hexagonal close-packed nickel, external pressure of 4.5 GPa
functional: GGA-PBEsol
net magnetic moment: 0.61 μB per atom
lab value: Ni (fcc, Fm-3m) at ambient pressure: saturation moment per atom = 0.615 μB (ground state)

ScBiO2S (#107)
functional: GGA-PBE
remark: doubtful
hole mass (harmonic mean over directions): 0.627 m_e

NiAl2 (#12), (001)-plane biaxial strain: -0.75%
functional: GGA-PBEsol
volume: 13.1 Å³ per atom

CdMgZn2Te4 (#25), under uniaxial strain of +1.5% in the [010] direction
functional: PBE+D3(BJ)
calculated smallest direct gap: 1.296 eV

Li2TaNbO6 (R3), +0.8% uniaxial strain along [11-20]
functional: HSE06@PBE
calculated band gap: 5.43 eV

bismuth (#129)
functional: GGA-PBEsol
remark: doubtful
mean Fermi velocity: 13.48 10⁵ m/s

ZrSi5N8 (#166)
functional: r²SCAN
mean electron effective mass: 0.50 electron masses

ordered CdS0.6Se0.4 (#160), external pressure of 8 GPa
functional: vdW-DF2
hole mass (harmonic mean over directions): 0.240 m_e

ordered W0.5Mo0.5S2, isolated sheet, uniaxial strain εyy = +6%, y in-plane and ⊥ shortest lattice vector
functional: HSE06@PBE
ionization potential: 5.95 eV

Pb2TiTaO6 (P4/mmm)
functional: SevenNet-l3i5 (machine-learned potential)
elastic constant C44: 60.01 GPa

NbReS2Se2 (P-6m2), +1.5% biaxial strain in the (0001) plane
functional: r2SCAN+D3(BJ)
density of states within about 0.2 eV of the Fermi level: 0.670 states/eV per atom
energy relative to the unstrained cell: 6.556 meV/atom
mean in-plane stress, positive in tension: 3.538 GPa

thorium oxyselenide (#129), in the ThOTe lattice
functional: GGA-PBEsol
calculated smallest direct gap: 1.012 eV
lab value: unstrained ThOSe (P4/nmm): band gap = 1.65 eV (single crystal, single-crystal optical absorption)

ZrSiC2 (#156)
functional: PET-OMat-S (machine-learned potential)
elastic constant C44: 14.97 GPa
Poisson's ratio (Hill average): 0.360

clinopyroxene magnesium metagermanate
functional: GGA-PBEsol
volume: 10.9 Å³ per atom
lab value: volume = 10.88 Å³/atom (293 K, diffraction)

Tl2SbCl (#187)
functional: rev-vdW-DF2
density of states within about 0.2 eV of the Fermi level: 0.434 states/eV per atom

CaMg2Bi2 (#164)
functional: PBEsol+D3
remark: without LO-TO splitting
highest zone-center phonon frequency: 237 cm⁻¹

MoMn5Ir2 (#38), (010)-plane biaxial strain: -1.6%
functional: MACE-MPA-0 (machine-learned potential)
energy relative to the unstrained cell: 5.599 meV/atom
mean in-plane stress, positive in tension: -4.595 GPa

SiGe2N4 (#11)
functional: r²SCAN
lattice constant a: 7.877 Å
lattice constant b: 3.020 Å
lattice constant c: 7.900 Å
density: 4.661 g/cm³
mean distance to the nearest neighbour: 1.774 Å
β of the conventional cell: 119.6 °

Y2TaNbO8 (#5)
functional: r²SCAN
mean electron effective mass: 3.25 electron masses

ordered In0.25Al0.75N (#6)
functional: GW (G0W0@PBE)
calculated smallest direct gap: 3.209 eV

Sn2GePb5 (#25), (001)-plane biaxial strain: +3%
functional: GGA-PBEsol
lattice constant a: 4.789 Å
lattice constant b: 9.696 Å
lattice constant c: 6.447 Å
density: 7.465 g/cm³
mean distance to the nearest neighbour: 2.840 Å
shortest distance from Sn to its first shell of neighbours: 2.758 Å

potassium tetrafluoroscandate (#119)
functional: GGA-PBE
density: 2.513 g/cm³
mean distance to the nearest neighbour: 2.069 Å
lattice constant a: 7.786 Å
lattice constant c: 3.489 Å
mean distance from the Sc site to its 4 nearest neighbours: 1.929 Å

VWO4 (#65), external pressure of 5 GPa
functional: LAK
density of states within about 0.2 eV of the Fermi level: 0.209 states/eV per atom
spin polarisation near the Fermi level: 72.34 %
largest spin moment on one atom: 1.663 μB

ordered Ga0.8Al0.2P (#82)
functional: GGA-PBE
volume: 20.9 Å³ per atom

Sn2WMoS8 (#25), under uniaxial strain of -1.5% in the [100] direction
functional: PBE+D3(BJ)
lattice constant a: 3.316 Å
lattice constant b: 10.52 Å
lattice constant c: 6.647 Å
density: 5.539 g/cm³
mean distance to the nearest neighbour: 2.430 Å
shortest distance from Mo to its first shell of neighbours: 2.367 Å

Sb4SSe3I4 (#6)
functional: PBE0
calculated band gap: 2.54 eV

CoCu2Al2 (#160), (0001)-plane biaxial strain: +2%
functional: EAM (force field)
volume: 13.9 Å³ per atom

Hf2SnO6 (#164), in the Hf2TiO6 lattice
functional: GGA-PBE
remark: doubtful
mean electron effective mass: 0.69 electron masses

Ba2LaCu3O7 (Pmmm), -2% biaxial strain in the (001) plane
functional: GGA-PBEsol
density of states within about 0.4 eV of the Fermi level: 0.381 states/eV per atom

PtPd2NiSi4 (#6), external pressure of 4.5 GPa
functional: GGA-PBEsol
density of states within about 0.2 eV of the Fermi level: 0.255 states/eV per atom

CLYC (CLYC), (110)-plane biaxial strain: -0.5%
functional: GGA-PBE
volume: 29.7 Å³ per atom
lab value: unstrained Cs2LiYCl6 (Fm-3m): volume = 28.82 Å³/atom (diffraction)

WMo3S3Se5 (#156), (0001)-plane biaxial strain: -2.4%
functional: GFN1-xTB (tight binding)
remark: doubtful: it relaxed to a cell whose proportions differ from the given one's by over 8%
mean electron effective mass: 1.17 electron masses